Crystal & Symmetry & System & Theory & Remark & Result & experiment \\
\hline
rock-salt PbSe & Fm$\bar{3}$m, No. 225 & +2.25% shear strain between [110] and [001] & r²SCAN+rVV10 & - & lowest zone-center optical phonon frequency (negative if imaginary) 37.56 cm-1 & - \\
PdZr$_2$N & R3m, No. 160 & - & PET-OMAD-S (machine-learned potential) & without LO-TO splitting & maximum zone-center phonon frequency (no LO-TO splitting) 522 cm-1 & - \\
pyrite-type OsO$_2$ & - & - & PBEsol & without LO-TO splitting & maximum zone-center phonon frequency (no LO-TO splitting) 643 cm-1 & OsO2 (P42/mnm): highest zone-centre phonon 725 cm⁻¹ (single crystal, 295 K, Raman) \\
CdAg$_2$SiSe$_2$S$_2$ & Pc, No. 7 & - & PBEsol & doubtful & directionally averaged hole effective mass (harmonic mean) 0.821 m_0 & - \\
GaB$_4$As$_3$PSb & P1, No. 1 & - & r²SCAN+rVV10+SOC & - & average volume per atom 16 Å³/atom & - \\
Li3MoO3F3 & R3 & +1% biaxial strain in the (0001) plane & r²SCAN+SOC & - & E(ε) − E(0) 0.928 meV per atom; mean in-plane stress (negative in compression) 1.435 GPa & - \\
VHf$_2$SSe$_5$ & P3m1, No. 156 & - & HSE06 & - & maximum spin magnetic moment on a single atom 1.350 Bohr magnetons & - \\
ZrCdCs$_2$O$_4$ & I$\bar{4}$, No. 82 & - & optB86b-vdW & doubtful: it includes the strain energy of another functional's geometry & formation energy -2.2 eV atom⁻¹ & - \\
Al$_4$SrO$_7$ & C2/c, No. 15 & -1% biaxial strain in the (001) plane & PBEsol & - & static dielectric constant κ 8 & - \\
Ti3Ru & Immm & +1% biaxial strain in the (001) plane & PBEsol & without LO-TO splitting & maximum zone-center phonon frequency (no LO-TO splitting) 279 cm-1 & - \\
NbTi3Sb2P2 & P3m1 & +3% uniaxial strain along [0001], other dimensions held & PBEsol & without LO-TO splitting & maximum zone-center phonon frequency (no LO-TO splitting) 416 cm-1 & - \\
Ti3Fe2Zn & P4/mmm & at 5 GPa & r2SCAN & - & unit cell dimension a 2.939 angstrom; unit cell dimension c 9.122 angstrom; calculated density 6.756 g cm⁻³; mean distance to the closest neighbouring atom 2.549 angstrom; smallest first-neighbour distance of titanium 2.522 angstrom; maximum first-shell bond length around titanium 2.939 angstrom & - \\
wurtzite BeS & - & - & SCAN0 & - & average volume per atom 14 Å³/atom & - \\
PbCdSn2Se4 & C2/m & +3% biaxial strain in the (010) plane, other dimensions held & HSE06 & without LO-TO splitting & maximum zone-center phonon frequency (no LO-TO splitting) 153 cm-1 & - \\
FeCuN & P4/nmm & at 12 GPa & PBEsol & - & average volume per atom 9 Å³/atom & - \\
Sn$_2$AlFe$_4$V & R$\bar{3}$m, No. 166 & - & PET-OMat-S (machine-learned potential) & - & c$_{44}$ 78.44 GPa; VRH Poisson's ratio 0.302; isotropic aggregate V$_P$ 5.912 km/s; transverse wave speed c$_T$ in a polycrystalline solid 3.150 km/s; elastic-constant Debye temperature T$_D$ 442.4 K & - \\
TaAg$_7$O$_6$ & R3, No. 146 & - & r2SCAN & without LO-TO splitting & maximum zone-center phonon frequency (no LO-TO splitting) 716 cm-1 & - \\
HfCo$_2$Ge$_2$ & I4/mmm, No. 139 & - & PET-OMat-S (machine-learned potential) & - & Hill-averaged shear modulus G$_H$ 66.02 GPa; aggregate Young's modulus Y (VRH) 174.7 GPa; c$_{11}$ 221.0 GPa; c$_{12}$ 139.7 GPa; c$_{13}$ 125.1 GPa; c$_{33}$ 265.5 GPa & - \\
PtIr$_3$Ti$_4$Ge$_4$ & P$\bar{4}$3m, No. 215 & - & PET-OMAD-S (machine-learned potential) & - & Hill-averaged shear modulus G$_H$ 30.56 GPa; aggregate Young's modulus Y (VRH) 86.10 GPa; maximum zone-centre phonon frequency ω$_{max}$ of the modelled cell 269.5 cm-1; ΔH$_{mix}$ relative to TiPtGe (F$\bar{4}$3m) and TiIrGe (F$\bar{4}$3m) -7.757 meV per atom; VRH Poisson's ratio 0.408; isotropic aggregate V$_P$ 4.418 km/s & - \\
In2Ga3Sb5 & Imm2 & - & LAK & doubtful: it includes the strain energy of another functional's geometry & formation energy -0.3 eV atom⁻¹ & - \\
ZnPd$_2$V & P4/mmm, No. 123 & - & WC & - & formation energy -0.4 eV atom⁻¹ & - \\
Al$_2$ScCNO & R$\bar{3}$m, No. 166 & -1.5% uniaxial strain along [11-20] & r²SCAN+rVV10 & - & E(ε) − E(0) 2.754 meV per atom; applied uniaxial stress (σ > 0 for tension) -5.355 GPa & - \\
Sn$_2$Cu$_2$NiCo$_3$ & Fmmm, No. 69 & - & rVV10 & doubtful: it includes the strain energy of another functional's geometry & formation energy 0.1 eV atom⁻¹ & - \\
ordered In$_{0.625}$Al$_{0.375}$Sb & R3m, No. 160 & - & PET-MAD-S 1.6 (machine-learned potential) & - & formation energy -0.2 eV atom⁻¹ & - \\
Li$_3$Ti$_2$Hf & P4/mmm, No. 123 & - & r2SCAN & - & calculated density 4.747 g cm⁻³; mean distance to the closest neighbouring atom 2.801 angstrom; unit cell dimension a 3.239 angstrom; unit cell dimension c 9.837 angstrom; average Li-site bond length (14 nearest neighbors) 3.004 angstrom & - \\
InRb$_5$C$_2$O$_6$F$_2$ & Pm, No. 6 & - & SevenNet-l3i5 (machine-learned potential) & - & average volume per atom 20 Å³/atom & - \\
LuOF & Pnma & - & PBEsol & - & calculated density 9.065 g cm⁻³; mean distance to the closest neighbouring atom 2.217 angstrom; unit cell dimension a 7.520 angstrom; lattice parameter b 3.606 angstrom; unit cell dimension c 5.674 angstrom; average Lu-site bond length (7 nearest neighbors) 2.249 angstrom & - \\
W$_3$TiTa & I4mm, No. 107 & - & PBEsol & doubtful & ω$_p$ ∥ c 5.530 eV & - \\
Ga$_2$AgCuPt$_4$ & Cmmm, No. 65 & - & PET-OMat-S (machine-learned potential) & - & average volume per atom 15 Å³/atom & - \\
BaCO$_3$ & R3m, No. 160 & +1% biaxial strain in the (0001) plane & MACE-MPA-0+D3(BJ) (machine-learned potential) & - & average volume per atom 16 Å³/atom & unstrained BaCO3 (Pnma): volume 15.23 Å³/atom (298 K, diffraction) \\
InCu$_2$LaO$_4$ & P$\bar{3}$m1, No. 164 & -3% biaxial strain in the (0001) plane & HSE06 & - & computed energy band gap 1.8 eV & - \\
ThTeF$_2$ & Pmmn, No. 59 & -0.8% uniaxial strain along [001] & PET-OMat-S (machine-learned potential) & - & average volume per atom 20 Å³/atom & - \\